Simulation summary

1. SnF4 (I41md): MACE-MPA-0 (machine-learned potential) volume per atom 15.0 Å3/atom; vs expt.: SnF4 (I4/mmm): volume = 13.01 Å³/atom (diffraction)
2. NbTaCSe2 (C2/m, no. 12): BEEF-vdW electronic density of states near the Fermi level (within about 0.2 eV) 0.183 states/eV per atom
3. Y3B2 (R-3m, no. 166), at the lattice parameters of Y3C2: LDA (VWN) calculated bandgap 0.00 eV
4. SnSe (P3m1, no. 156), -2.4% (0001) biaxial strain: DFT (LDA) (remark: doubtful: it relaxed to a cell whose proportions differ from the given one's by over 8%) lowest optical-branch frequency at the BZ center (negative for an imaginary mode) 142.1 1/cm
5. Mg6SO3Se2 (P1), +1% biaxial strain in the (100) plane: SevenNet-0 (machine-learned potential) volume per atom 18.3 Å3/atom
6. Zn3MgS2Se2 (R3m, no. 160), +1% strain along the [0001] axis, no transverse cell relaxation: DFT-r2SCAN static dielectric constant 8.6
7. Lu2Ba2O5 (Ima2, no. 46): DFT-r2SCAN (remark: doubtful) hole effective mass (harmonic mean over directions) 0.904 m_0
8. Y3CuSi2Al3 (P-62m, no. 189), at the lattice parameters of Y3CuGa2Al3: DFT-PBEsol ρ(300 K) 39.6 uOhm cm
9. In3GaP2Sb2 (C2): PET-OMat-S (machine-learned potential) Hill shear modulus 27.20 GPa, VRH-averaged elastic modulus E 68.68 GPa, largest normal-mode wavenumber at the simulation cell's Brillouin-zone center 311.6 1/cm, ΔH_mix relative to In2PSb (I-42d) and Ga2PSb (I-42d) 6.015 meV per atom, νH 0.263, theoretical Vickers hardness (Hv, empirical model) 4.107 GPa
10. Al3GaAs2Sb2 (P3m1, no. 156), +3.38% shear deformation between [0001] and [11-20]: DFT-PBEsol energy difference ΔE with respect to the unstrained lattice 2.351 meV per atom, shear stress 0.864 GPa
11. CdCaBr2 (R-3m, no. 166): GW (G₀W₀@HSE06) calculated bandgap 3.59 eV
12. HgCd3Se4 (R3m, no. 160): DFT-PBEsol (remark: without LO-TO splitting) maximum zone-center phonon frequency (no LO-TO splitting) 191 1/cm
13. VMoS2Se2 (P-6m2, no. 187): r2SCAN+D3(BJ) second-order elastic constant C13 12.75 GPa, second-order elastic constant C33 48.66 GPa, second-order elastic constant C44 14.60 GPa, maximum site-projected spin moment 0.992 Bohr magnetons, νH 0.219
14. TiNbSnC (P-3m1): optB88-vdW electronic density of states near the Fermi level (within about 0.2 eV) 0.530 states/eV per atom
15. Ga2Li2SeTe3 (C2, no. 5): DFT-PBEsol heat of formation -0.65 eV atom⁻¹
16. Ti6SeO5 (P-62m, no. 189), +2% (10-10) biaxial strain: DFT-r2SCAN volume per atom 11.2 Å3/atom
17. MoW2Ta2 (C2/m, no. 12): DFT-r2SCAN lowest optical-branch frequency at the BZ center (negative for an imaginary mode) 118.5 1/cm
18. Zn5MgS2Se4 (Cm, no. 8), uniaxially strained by -0.5% along [001]: MACE-MPA-0 (machine-learned potential) volume per atom 23.0 Å3/atom
19. Mn4CP (I422, no. 97), at the lattice parameters of Mn4BC: DFT-PBEsol net spin moment 0.13 μ_B/atom
20. Sc6TaSbO2 (Fm-3m), on the lattice of Sc6TaNbO2: SevenNet-0 (machine-learned potential) lowest optical-branch frequency at the BZ center (negative for an imaginary mode) -242.7 1/cm
21. GaN (P4_2/mnm, no. 136): DFT-r2SCAN longitudinal sound speed in the polycrystalline material 7.228 km/s, transverse wave speed cT in a polycrystalline solid 3.913 km/s, Debye temperature derived from elastic moduli 568.5 K; vs expt.: GaN (P63mc): longitudinal speed of sound = 7.8 km/s (from the single-crystal elastic constants), transverse speed of sound = 4.444 km/s (single crystal, average of measured single-crystal elastic constants), Debye temperature = 600 K (298 K)
22. MoN2 (P-6m2, no. 187), at p = 2.5 GPa: DFT-HSE06 calculated bandgap 1.28 eV
23. PbTl2GeBr6 (R3, no. 146): SevenNet-l3i5 (machine-learned potential) Hill shear modulus 2.78 GPa, VRH-averaged elastic modulus E 7.20 GPa, second-order elastic constant C11 11.22 GPa, second-order elastic constant C12 6.37 GPa, second-order elastic constant C13 3.71 GPa, second-order elastic constant C33 6.38 GPa
24. rock-salt CaO, +2% (110) biaxial strain: DFT-r2SCAN lowest optical-branch frequency at the BZ center (negative for an imaginary mode) 243.5 1/cm
25. Ga3Ag2LiO6 (C2/m, no. 12): DFT-PBEsol calculated bandgap 1.21 eV
26. Ca4H6BrCl (C2/m, no. 12), -0.75% (010) biaxial strain: DFT-r2SCAN calculated Eg^dir 2.316 eV
27. Ag4RhCu (I422): MS-B86bl (remark: doubtful: it includes the strain energy of another functional's geometry) heat of formation 0.28 eV atom⁻¹
28. C2H6Zn (P2_1/c, no. 14), at p = 1 GPa: SOGGA calculated bandgap 4.16 eV
29. AlBP2 (Cm): PET-OMAD-S (machine-learned potential) longitudinal sound speed in the polycrystalline material 8.725 km/s, transverse wave speed cT in a polycrystalline solid 5.097 km/s, Debye temperature derived from elastic moduli 672.7 K
30. TiSi2-type Al2Ru, -3% (001) biaxial strain: rSCAN energy difference ΔE with respect to the unstrained lattice 32.97 meV per atom, direction-averaged in-plane stress σip (positive for tension) -13.66 GPa
31. Ge3Sn6C (R3m, no. 160): DFT (LDA) electronic density of states near the Fermi level (within about 0.2 eV) 0.128 states/eV per atom
32. AlGa3As4 (P3m1, no. 156): DFT-r2SCAN calculated bandgap 1.10 eV; vs expt.: Ga0.75Al0.25As (alloy, F-43m): band gap = 1.81 eV (film, 300 K, direct, reflectivity)